crystal & symmetry & case & method & remark & result & observed \\
\hline
NbCoSn & F-43m & - & HSE06 & - & cell volume per atom 17 Å^3/atom & volume = 17.57 Å³/atom (diffraction) \\
Cs2SrSe2O8 & R-3m & - & MS1 & - & formation energy from the elements -1.6 eV per atom & - \\
MgCaTe2 & P4/mmm & - & r²SCAN & - & lowest optical-branch frequency at the BZ center (negative for an imaginary mode) 48.74 1/cm & - \\
CdIn$_2$GeN$_4$ & I-42m, #121 & - & PBEsol & - & compression modulus 146 GPa & - \\
KBaP & F-43m, #216 & - & PBEsol & - & calculated band gap E$_g$ 1.1 eV & - \\
InMnGaF$_6$ & P312, #149 & - & r2SCAN+rVV10 & - & net magnetic moment μ 0.6 μB per atom & - \\
VRh$_2$Pt & P4/mmm, #123 & - & HSEsol & - & avg. Fermi velocity v$_F$ 4.561 10⁵ m/s & - \\
HgGa4P4S & R3m & - & DD-PBE0 & - & calculated minimum direct energy gap 1.851 eV & - \\
In$_3$Al$_3$P$_5$Bi & Cm, #8 & - & PBEsol & - & compression modulus 67 GPa & - \\
Hg4ZnSe2Te3 & R3m & - & PET-OMat-S+D3(BJ) (machine-learned potential) & - & cell volume per atom 31 Å^3/atom & - \\
In3GaAl2N6 & P3m1 & -1.2% biaxial strain in the (0001) plane & optPBE-vdW & - & cell volume per atom 13 Å^3/atom & - \\
SrCO$_3$ & Imm2, #44 & - & PBEsol & without LO-TO splitting & highest Γ-point phonon frequency 1444 1/cm & SrCO3 (Pnma): highest zone-centre phonon = 1546 cm⁻¹ (298 K, Raman spectroscopy) \\